Calculated properties

r2SCAN predicts that Y2Ni2Ag (space group Cmmm) has a shortest Ni–Ni bond length of 2.37 Å, a d_NN(Ni–Ag) of 2.76 Å and a d_NN(Y–Ni) of 2.81 Å.
r2SCAN+rVV10 predicts that NH4ZrF5·H2O (space group P21/c) has an elastic stiffness constant C46 of 5.7 GPa.
r2SCAN+rVV10 predicts that Pa2IBr8 (space group C2/m) has an electron m* (∥ c) of 1.3 m_0.
r2SCAN predicts that BaMg2Ir2 (space group I4/mmm) has a modulus of the magnesium nuclear quadrupole coupling e²Qq/h of 4.40 MHz and a max. NQR freq. (Mg) of 1.32 MHz.
r2SCAN+rVV10 gives Ba2CdAsP (space group Cmc21) an As 4p electron count per atom (filled states) of 4.8, a band center ε_4p − E_VBM of occupied As states of -1.29 eV, a P 3p electron count per atom (filled states) of 4.8 and a band center ε_3p − E_VBM of occupied P states of -1.60 eV.
r2SCAN predicts that SrPt2In (space group R-3m) has an electronic density of states N(E_F) with SO coupling of 0.37 per eV per atom.
r2SCAN+rVV10 predicts that NH4F (space group P-43m) has a volume of 5.7 Å^3/atom. As measured, NH4F (P63mc) has a volume of 10.17 Å³/atom (diffraction).
r2SCAN gives Ca3Ga4Ge2 (space group P-62m) an average imaginary part of the interband relative permittivity (800–2500 nm) of 28.
r2SCAN predicts that ScAu4Zn2Al (space group R-3m) has an elastic stiffness constant C11 of 190 GPa, an elastic stiffness constant C12 of 108 GPa, an elastic stiffness constant C13 of 98.5 GPa, an elastic stiffness constant C33 of 116 GPa, an elastic stiffness constant C44 of 21.3 GPa and an elastic stiffness constant C14 of -8.6 GPa.
r2SCAN gives CuZn2 (space group Cmcm) a Cu 3d electron count per atom (filled states) of 9.8, an occupied Cu 3d band center relative to the Fermi level of -3.35 eV, a Zn 3d electron count per atom (filled states) of 10 and an occupied Zn 3d band center relative to the Fermi level of -7.85 eV.
r2SCAN gives YPt4GaAl2 (space group R-3m) an avg. Bader vol. (Y) of 15.0 Å3, an avg. Bader vol. (Pt) of 24.6 Å3, an avg. Bader vol. (Ga) of 9.6 Å3 and an avg. Bader vol. (Al) of 6.1 Å3.
r2SCAN+rVV10 gives Sr2ThS4 (space group Pbam) a volume of 27.5 Å^3/atom.
HSE06 predicts that TlZrTaO6 (space group P42nm) has a calculated band gap of 3.32 eV.
r2SCAN+rVV10 predicts that BaTi8S16 (space group P-3m1) has a volume of 21.6 Å^3/atom.
r2SCAN gives LuScO2 (space group R-3m) (remark: metallic, and in good metals electrons carry most of the heat) a bulk-to-shear modulus ratio of 2.17, a longitudinal acoustic velocity of 5.66 km/s, a transverse speed of sound of 3.02 km/s, an average elastic wave velocity v_m of 3.38 km/s, a T_D of 400 K and a κ_ph,min of 1.0 W m-1 K-1.
r2SCAN gives Sn6NbOF15 (space group Cc) a calculated min. direct gap of 3.13 eV and a calculated E_gap with SO coupling of 3.12 eV.
r2SCAN gives La2PdZn (space group P21/m) a Drude plasma energy ħΩ_p of 2.85 eV, a root-mean-square Fermi velocity of 3.13 ×10⁵ m/s, a figure of merit ρ_0λ of 20.8 ×10⁻¹⁶ Ω m², a minimum plasma energy ħω_p of 2.52 eV, a maximum Drude plasma frequency of 3.12 eV and an electrical resistivity times electron mean free path (ρ·λ) for transport along the best axis of 17.7 ×10⁻¹⁶ Ω m².
r2SCAN predicts that Sc2InGe (space group P21/m) has a Drude plasma energy ħΩ_p of 3.29 eV, a root-mean-square Fermi velocity of 3.63 ×10⁵ m/s, a figure of merit ρ_0λ of 17.3 ×10⁻¹⁶ Ω m², a minimum plasma energy ħω_p of 2.23 eV, a maximum Drude plasma frequency of 4.48 eV and an electrical resistivity times electron mean free path (ρ·λ) for transport along the best axis of 9.54 ×10⁻¹⁶ Ω m².
r2SCAN predicts that Ni4Cu2Si7 (space group C2/m) has a Ni 3d electron count per atom (filled states) of 8.9, an occupied Ni 3d band center relative to the Fermi level of -3.40 eV, a Cu 3d electron count per atom (filled states) of 9.7, an occupied Cu 3d band center relative to the Fermi level of -3.38 eV, a Si 3p electron count per atom (filled states) of 2.9 and an occupied Si 3p band center relative to the Fermi level of -4.67 eV.
r2SCAN gives Sc2NiAu3 (space group P4mm) an optical dielectric constant (real part, 633 nm) of 11 and an imaginary permittivity ε″ at 633 nm of 13.
r2SCAN gives Cr12P7 (space group P-6) a ρ × λ (worst axis) of 48.4 ×10⁻¹⁶ Ω m² and a spin polarization of the current of 7 %.
r2SCAN gives BaMg2Zn2Sn2 (space group R-3m) a principal EFG component V_zz at the Sn site of -6.32 ×10²¹ V/m² and an asymmetry parameter η of the Sn EFG tensor of 0.00.
r2SCAN shifted to the HSE06 gap gives Li3SrCuN2 (space group I41md) a static index of refraction (electronic only) of 2.54, an ε_inf of 6.46, a RI at 589 nm of 2.78, a long-wavelength birefringence of 0.244, a Δn at 589 nm of 0.183 and an absorption threshold for vertical transitions at α = 1 μm⁻¹ of 1.53 eV.
r2SCAN predicts that Sc2MnZn (space group P4/mmm) has an on-site magnetic moment m_Sc of -0.29 μB, an on-site magnetic moment m_Mn of 3.88 μB and an on-site magnetic moment m_Zn of -0.03 μB.